[r2SCAN meta-GGA] LiMgPO4 (I-4, #82): mean atomic volume = 11.7 A^3/atom [observed: LiMgPO4 (Pnma): volume 10.05 Å³/atom (diffraction)]
[r2SCAN+rVV10] InHfCl4F (C2/m, #12): mean atomic volume = 24.9 A^3/atom
[r2SCAN+rVV10] LiHoS2 (R-3m, #166): mean atomic volume = 19.8 A^3/atom
[r2SCAN+rVV10] CaI2 (Pnnm, #58): mean atomic volume = 40.5 A^3/atom
[r2SCAN meta-GGA] ThCrB4 (Pbam): mean atomic volume = 10.8 A^3/atom [observed: volume 10.76 Å³/atom (diffraction)]
[rev-vdW-DF2] ordered Sb2Te1.5Se1.5 (Cm, #8): mean atomic volume = 30.2 A^3/atom
[HSE06 hybrid DFT] Be4P2Te (P3m1, #156): mean atomic volume = 15.6 A^3/atom
[r2SCAN meta-GGA] CsGeSiH (P3m1, #156): mean atomic volume = 23.7 A^3/atom